r²SCAN predicts that Pt3Au2 (space group R-3m) has a bulk elastic modulus of 221 GPa. r2SCAN+rVV10 gives Ge1 O6 Te1 Tl1 (space group P312) a bulk elastic modulus of 93 GPa. r²SCAN gives Al5Si18C20PN4 (space group Pm) a bulk elastic modulus of 222 GPa. r²SCAN predicts that Ba1 Mg1 Sb1 (space group P4/nmm) has a bulk elastic modulus of 29 GPa. r2SCAN+U predicts that chromium(III) tantalate (space group I4_1md) has a bulk elastic modulus of 233 GPa. Experimentally, CrTaO4 (alloy, P42/mnm) has a bulk modulus of 181 GPa. r²SCAN gives Al1 Ga1 Zr1 (space group Cmmm) a bulk elastic modulus of 109 GPa. r2SCAN+U predicts that Ca8 Cu7 F32 Pb1 (space group P1) has a bulk elastic modulus of 80 GPa. r²SCAN gives Ba1 O6 Sr5 (space group C2/m) a bulk elastic modulus of 89 GPa. r²SCAN gives Hf2 Li2 Mg1 N4 (space group R-3m) a bulk elastic modulus of 165 GPa. r²SCAN predicts that calcium metagermanate perovskite (space group Pnma) has a bulk elastic modulus of 199 GPa. In the lab, CaGeO3 (Pnma) shows a bulk modulus of 198 GPa (perovskite). r²SCAN predicts that As10 Cs2 Na2 P2 Si11 Sn1 (space group Pm) has a bulk elastic modulus of 29 GPa. r2SCAN+U predicts that Au1 La1 Mn2 O12 Te2 (space group P-1) has a bulk elastic modulus of 120 GPa. r²SCAN gives HfTiBC (space group Cmcm) a bulk elastic modulus of 227 GPa. r²SCAN predicts that La1 Lu1 O2 (space group R-3m) has a bulk elastic modulus of 130 GPa. r²SCAN predicts that T-phase Mg8Zn9Al3 has a bulk elastic modulus of 68 GPa. r²SCAN predicts that YB3O6 (space group P21) has a bulk elastic modulus of 153 GPa. r²SCAN predicts that Li3PSe4 (space group Pmn21) has a bulk elastic modulus of 28 GPa. PBEsol gives Ca3Ir8Ge4As4 (space group P4/mmm) a bulk elastic modulus of 93 GPa. r²SCAN predicts that Cu1 In6 Ni2 (space group I4/mcm) has a bulk elastic modulus of 82 GPa. r²SCAN predicts that Hf9 Os8 Pd8 Ti3 (space group C2/m) has a bulk elastic modulus of 208 GPa. r²SCAN gives Y5Si4 (space group P21/c) a bulk elastic modulus of 76 GPa. r²SCAN gives Ce1 N2 Th1 (space group R-3m) a bulk elastic modulus of 144 GPa. r²SCAN gives Au1 Ba6 Pd3 (space group P2_1/m) a bulk elastic modulus of 21 GPa. r2SCAN+rVV10 gives Se7 Te1 Zr4 (space group P3m1) a bulk elastic modulus of 32 GPa.